formula, space group, system, functional, remark, result, expt.
rutile SnO2, "P42/mnm, #136", "neutral fluorine interstitial (F_i), cell size N_atoms = 24", mBJ, -, total magnetic moment per cell 1 μ_B; maximum site-projected spin moment 0.427 μ_B, -
(11-20)-oriented Be1 Si1 Zr1 surface, "P63/mmc, #194", film thickness 5.6 Å, DFT-PBE, -, calculated VBM–CBM gap 0.00 eV, -
CsRbSnCl6, F-43m, "neutral Rb vacancy, 36-atom cell", DFT-PBEsol, -, total magnetic moment per cell 0.991 μ_B; maximum site-projected spin moment 0.034 μ_B, -
C14 YOs2, P63/mmc, "Hf substituting for Y, 25% Hf", SCAN, -, electronic DOS in a window of about ±0.4 eV centered on the Fermi energy 0.829 states/eV per atom, -
K4SeTe, R-3m, "(11-20) surface, 11.1 Å film", DFT-PBE, doubtful: it includes the strain energy of another functional's geometry, surface energy γ 0.22 J m-2, -
Sb3As, R-3m, "neutral As vacancy, under +1.5% of biaxial strain in the (0001) plane, 32-atom cell, As-rich", DFT-PBE, -, defect formation energy 1.35 eV, -
NbAsP, C2/m, "(100) surface, 12.1 Å film", DFT-PBEsol, doubtful: it includes the strain energy of another functional's geometry, surface energy γ 1.67 J m-2, -
ordered W0.5Mo0.5Se0.5S1.5, "P3m1, #156", -, GFN1-xTB (tight binding), -, mean atomic volume 17.7 Å³ per atom, -
Ge1 Pd1 Pt1 Si1, "P21/m, #11", "copper dopant on a platinum site (Cu_Pt), Cu doping level: 25%", r2SCAN+D3(BJ)-ATM, -, electronic DOS in a window of about ±0.4 eV centered on the Fermi energy 0.281 states/eV per atom, -
PbAl2SnO6, R3, -, HSE06@PBE, doubtful, calculated widest band gap in the vicinity of the Fermi level 2.363 eV, -
Hg1 Mg2 Se1 Te2, "I-4m2, #119", "copper dopant on a mercury site (Cu_Hg), 1 of 5 replaced", PET-OMAD-S (machine-learned potential), -, energy of substitution 0.44 eV, -
HfGe2Si3N8, Cm, -, PET-OMat-S (machine-learned potential), -, isotropic shear modulus μ (Hill approximation) 158.5 GPa; Hill Young's modulus E_H 383.5 GPa; maximum zone-centre vibrational frequency of the computational cell 880.8 1/cm; Poisson's ratio ν_H in the Hill approximation 0.210; longitudinal sound velocity v_l (polycrystalline) 8.342 km s⁻¹; transverse acoustic velocity v_T in polycrystalline form 5.056 km s⁻¹, -
ZnGeN2, R3m, "(11-20) surface, 6.4 Å film", DFT (LDA), -, electron affinity 5.14 eV, -
(110)-oriented Fe1 Mo1 Pt2 surface, "P4/mmm, #123", film thickness 3.8 Å, DFT-PBEsol, -, calculated VBM–CBM gap 0.00 eV, -
Pt3 S1 Se5, "P31m, #157", "2D form, number of layers: 1", DFT-HSE06, -, calculated VBM–CBM gap 2.10 eV, -
ordered Cs0.25K0.75Cl, "Im-3m, #229", -, HSE06@PBE, -, calculated VBM–CBM gap 6.61 eV, -
MnCoS2, P-3m1, "(10-10) surface, 8.5 Å film", DFT-PBE, -, vacuum work function 4.89 eV, -
(100)-oriented Bi1 Sb1 Se3 surface, "Pnma, #62", film thickness 17.4 Å, DFT-r2SCAN, doubtful: it includes the strain energy of another functional's geometry, surface energy γ 0.09 J m-2, -
Cs2 O1, "Pnnm, #58", -, PET-MAD-S 1.6 (machine-learned potential), -, mean atomic volume 32.3 Å³ per atom, Cs2 O1 (R-3m): volume = 33.10 Å³/atom (diffraction)
F3 H6 P3 Y2, "P321, #150", "neutral interstitial phosphorus (P_i), cell size N_atoms = 42", DFT-PBE, -, total magnetic moment per cell 1 μ_B; maximum site-projected spin moment 0.055 μ_B, -
rutile (TiO2), -, "neutral vacant oxygen site (Vac_O), 24-atom supercell, O-rich conditions", DFT-PBEsol, -, defect formation energy 4.87 eV, -
Bi1 O6 Pb1 Ti2, "R3, #146", "2D form, number of layers: 1", DFT (LDA), doubtful, vacuum work function 2.50 eV, -
Ag2ZnSnS4, Pmn21, "Sb substituting for S (site 1 of 3), 1 in 16", r2SCAN+rVV10, -, total magnetic moment per cell 1 μ_B; maximum site-projected spin moment 0.187 μ_B, -
ZrTiSi2, -, "(010) film, about 14 Å thick (on the ordered crystal's own axes)", DFT-PBEsol, -, vacuum work function 2.66 eV, -